First-principles data

* Al3P2As [Imm2, #44], +1.6% biaxial strain in (001), no Poisson relaxation: PET-OMAD-S (machine-learned potential) energy relative to the unstrained cell 5.705 meV/atom, mean in-plane stress, positive in tension 2.605 GPa
* BaZrN2 [P4/nmm]: HSE06 calculated smallest direct gap 2.093 eV [expt.: smallest direct gap = 1.99 eV (298 K, diffuse reflectance)]
* Pt2InZn [Pmmm, #47]: LDA lowest optical phonon at the zone centre (negative if imaginary) 70.81 cm⁻¹
* SnZnS2 [R3m, #160], +1.5% biaxial strain in (0001), no Poisson relaxation: LC-ωPBE calculated band gap 5.88 eV
* Li2SnF6 [P-31m, #162], in the Li2PbF6 lattice: r2SCAN mean distance to the nearest neighbour 2.005 Å, mean distance from the Sn site to its 6 nearest neighbours 1.990 Å
* chalcopyrite ZnSnP2 [I-42d, #122], uniaxial strain ∥ [110]: +3%, transverse dimensions constant: PBEsol energy relative to the unstrained cell 8.041 meV/atom, uniaxial stress, positive in tension 3.754 GPa
* Mg2Y3Al [P-3m1, #164]: HSE06 lowest optical phonon at the zone centre (negative if imaginary) 95.87 cm⁻¹
* Mg2TiO4 [C2/m]: N12 calculated smallest direct gap 2.567 eV
* zincblende HgTe, -1.5% [110] uniaxial strain: PBEsol+D3(BJ) calculated band gap 0.00 eV [expt.: unstrained HgTe (zincblende, F-43m): band gap = 0.0 eV (298 K, zero-gap, direct)]
* wurtzite CdTe: HISS calculated smallest direct gap 1.949 eV [expt.: CdTe (P63mc): band gap = 1.47 eV (film, UV-Vis absorption)]
* YAl2 [P6/mmm, #191]: PBEsol mean Fermi velocity 6.189 10⁵ m/s
* Sr2AuBiO6 [C2/m, #12]: r2SCAN+D3(BJ)-ATM (remark: doubtful) electron effective mass 0.69 m_e
* Cs3RhF6 [R-3]: PBEsol elastic constant C11 44.52 GPa, elastic constant C12 28.82 GPa, elastic constant C13 25.05 GPa, elastic constant C33 43.04 GPa, elastic constant C44 9.64 GPa
* ordered Sc0.5In0.25Al0.25N [Cmmm, #65]: TM formation energy -1.20 eV/atom
* ZrPtGa [P6_3/mmc, #194]: HSE06 lowest optical phonon at the zone centre (negative if imaginary) 45.87 cm⁻¹
* Ti4C3 [R3m, #160]: LDA density of states within about 0.2 eV of the Fermi level 0.516 states/eV per atom
* NaIrS2 [R-3m, #166]: HSE06 lattice constant a 3.630 Å, lattice constant c 18.66 Å, density 6.535 g/cm³, mean distance to the nearest neighbour 2.511 Å
* PtAl4 [R-3m]: rev-vdW-DF2 volume 16.1 Å³/atom
* TiSiC2 [P3m1, #156], -2% [0001] uniaxial strain: HSE06 mean transverse strain 0.484 %
* LiK2BiCl6 [R3, #146]: HSE06 calculated smallest direct gap 4.948 eV
* full-Heusler LiRhGa2: MS2 density of states within about 0.2 eV of the Fermi level 0.361 states/eV per atom, mean Fermi velocity 8.647 10⁵ m/s
* Ga5AlN2P4 [P3m1], -0.8% biaxial strain in the (11-20) plane: PBEsol energy relative to the unstrained cell 1.308 meV/atom, mean in-plane stress, positive in tension -1.625 GPa
* TiS [P6_3/mmc, #194], -2.4% [1-100] uniaxial strain: PET-MAD-S 1.6 (machine-learned potential) (remark: without LO-TO splitting) highest zone-center phonon 335 cm-1
* SnN2 [Pa-3]: HLE17 calculated band gap 1.46 eV
* HfAgZn2 [F-43m, #216]: HSE12 lowest optical phonon at the zone centre (negative if imaginary) 129.1 cm⁻¹
* MoZr2TiN4 [Cmmm]: MACE-MPA-0 (machine-learned potential) lowest optical phonon at the zone centre (negative if imaginary) -60.56 cm⁻¹
* Ca2CuPt3 [R-3m, #166]: PET-OMat-S (machine-learned potential) elastic Debye temperature 268.4 K
* SrFe2Sb2 [P-3m1, #164]: PET-OMat-S (machine-learned potential) volume 24.1 Å³/atom
* Li3TaSe3S [Cm, #8]: HSEsol electron effective mass 1.21 m_e
* YTlGeI6 [P312, #149]: r2SCAN+SOC calculated band gap 2.57 eV
* GeC [Ama2, #40]: PBEsol formation energy 0.82 eV/atom
* Fr5CuO2Se [P4/mmm]: N12-SX calculated smallest direct gap 1.575 eV